First-principles data

At the HSE12s level, MnPtFe10 [P1] (remark: doubtful: this method may have relaxed the cell to another structure than the given one) shows a volume of 14 Å³ per atom. At the SevenNet-l3i5 (machine-learned potential) level, Ag1 Ba2 Pb2 Zn1 [C2/m] shows a volume of 34 Å³ per atom. According to MACE-MPA-0 (machine-learned potential), Ge1 Mn2 [P-62m] (remark: doubtful: it relaxed to a cell whose proportions differ from the given one's by over 8%) has a volume of 14 Å³ per atom. According to DFT-PBEsol, ZrRuIn [Cmcm] has a volume of 19 Å³ per atom. According to DFT-PBEsol, LiTlSe2 [I-42d] has a volume of 27 Å³ per atom. According to DFT-PBEsol, Ag4 Au2 In1 Sn3 [Amm2] has a volume of 20 Å³ per atom. At the r2SCAN+rVV10 level, Li1 Na3 O4 Pt1 [Cm] shows a volume of 12 Å³ per atom. At the HISS level, Pd3Ni3AgAu2In6 [R3] shows a volume of 18 Å³ per atom. At the PET-OMAD-S (machine-learned potential) level, Ag1 Cu1 Pt3 Ti1 [Pm] shows a volume of 15 Å³ per atom. According to SevenNet-0 (machine-learned potential), Rh2Co3 [I4/mmm] has a volume of 12 Å³ per atom. At the DFT-r2SCAN level, Ag1 Sc1 Sn1 [P-6m2] shows a volume of 21 Å³ per atom. In the lab, Ag1 Sc1 Sn1 (P-62m) shows a volume of 20.94 Å³/atom (293 K, diffraction). At the PET-OMAD-S (machine-learned potential) level, Au1 S4 V2 [Imm2] shows a volume of 18 Å³ per atom. At the MACE-MPA-0 (machine-learned potential) level, As3 Be2 P1 Pb1 Sn1 [P1] shows a volume of 22 Å³ per atom. At the PET-MAD-S 1.6 (machine-learned potential) level, KGaPo2 [I4/mcm] shows a volume of 34 Å³ per atom. According to r2SCAN+D3(BJ), Ca1 Mn2 O8 [P-3m1] has a volume of 14 Å³ per atom. According to PET-OMAD-S (machine-learned potential), ordered In1.5Ga0.5Al2N3P [Cm] has a volume of 14 Å³ per atom. According to DFT-PBEsol, ordered In0.8Ga0.2As [Cm] has a volume of 27 Å³ per atom. At the MACE-MPA-0 (machine-learned potential) level, C1 Fe2 Si1 U1 [Cmcm] shows a volume of 13 Å³ per atom. At the DFT (LDA) level, ordered Hf1.5Zr0.5Al [P-3m1] shows a volume of 19 Å³ per atom. At the DFT-r2SCAN level, ScHfIrCo [F-43m] shows a volume of 17 Å³ per atom. At the HSE12 level, Al1 Ge2 Nd1 [P-3m1] (remark: doubtful: it relaxed to a cell whose proportions differ from the given one's by over 8%) shows a volume of 23 Å³ per atom. At the PET-MAD-S 1.6 (machine-learned potential) level, Cl6 Rb2 Ta1 [Fm-3m] shows a volume of 28 Å³ per atom. According to DFT-PBEsol, Fe4RuCo4Ni [Pm] has a volume of 11 Å³ per atom. According to PET-OMat-S (machine-learned potential), C4 Mo1 Ti3 [C2/m] has a volume of 10 Å³ per atom.